compound; space group; system; measured; method; remark; result
Ge2 Sb1 Sc1 Te5; P3m1; -; -; DFT (LDA); doubtful: the gap is so narrow that the bands may be inverted; conduction-band effective mass 0.43 m₀
Ba1 F8 Fe2; I422; -; -; DFT (r2SCAN); -; highest spin magnetic moment among all atomic sites 4.260 Bohr magnetons
Ga3AsSb2; P3m1; -; -; RPBE; -; theoretical VBM–CBM gap 0.0 eV
Cd4 Se1 Te3; Pmm2; -; -; DFT (PBEsol); -; "density ρ 5.780 g cm⁻³; nearest-neighbor distance averaged over all atoms 2.729 angstrom; a-axis length 4.530 angstrom; lattice parameter b 9.064 angstrom; lattice constant c 6.377 angstrom; shortest interatomic distance involving Cd 2.654 angstrom"
Fe1 La1 Si1; P4/nmm; +1% [110] uniaxial strain; -; revPBE; -; atomic volume 21 Å3/atom
wurtzite HgS; P63mc; -; HgS (F-43m): volume = 25.05 Å³/atom (diffraction); SCAN; -; atomic volume 26 Å3/atom
Mn2 Se1 Te1; P-6m2; ε_biax = -0.8% in the (0001) plane; -; PET-OMat-S (machine-learned potential); -; "ΔE vs. the undeformed cell 0.622 meV per atom; mean in-plane stress σ∥ (positive = tensile) -0.558 GPa"
Mo1 Sb2; Pnnm; ε_biax = -1.6% in the (001) plane; -; DFT (PBEsol); -; "density of electronic states g(E) within roughly 0.2 eV on either side of the Fermi level 0.729 states/eV per atom; ΔE vs. the undeformed cell 9.102 meV per atom; mean in-plane stress σ∥ (positive = tensile) -4.059 GPa"